We ran HSE06 hybrid DFT on trigonal strontium metatantalate (SrTa2O6) [P-31m, No. 162] ((10-10) biaxial strain, ε = +1.2%) and found that its theoretical band gap is 6.01 eV. In the lab, unstrained SrTa2O6 (phase not stated) shows a band gap of 4.4 eV (powder).
When Li3N [P6/mmm] (+2% biaxial strain in the (0001) plane) is calculated with GW (G₀W₀@PBE), the theoretical smallest direct gap is 1.957 eV.
We ran MACE-MPA-0+D3(BJ) (machine-learned potential) on cubic ScCs3Br6 [Fm-3m, No. 225] and found that its volume is 43.0 Å³/atom.
We ran HSE06 hybrid DFT on Cd2TeSO8 [P-4m2] (on the lattice of Mg2TeSO8) and found that its theoretical band gap is 5.14 eV.
We ran PBEsol+DMFT on Sc3Ti2N4 [R-3m] (on the lattice of Sc3Zr2N4) and found that its largest lasting moment of a d shell in the paramagnet is 0.121 μB, its largest instantaneous moment of a d shell is 1.405 μB and its mass enhancement of the quasiparticles is 1.112.
We ran r2SCANh on triclinic CsS3 [P-1, No. 2] and found that its theoretical band gap is 2.43 eV.
We ran HSE06 hybrid DFT on trigonal Cd3BeMg2Te6 [P3m1, No. 156] (under biaxial strain of -1.5% in the (0001) plane, other dimensions fixed) and found that its theoretical smallest direct gap is 2.015 eV, its hole mass (harmonic mean over directions) is 0.346 m_e, its energy relative to the unstrained cell is 4.628 meV/atom and its mean in-plane stress, positive in tension is -1.445 GPa.
We ran r2SCAN meta-GGA on orthorhombic lanthanum tantalate (LaTaO4) [Pbca, No. 61] and found that its volume is 13.9 Å³/atom. Experiment gives it a volume of 13.66 Å³/atom (diffraction).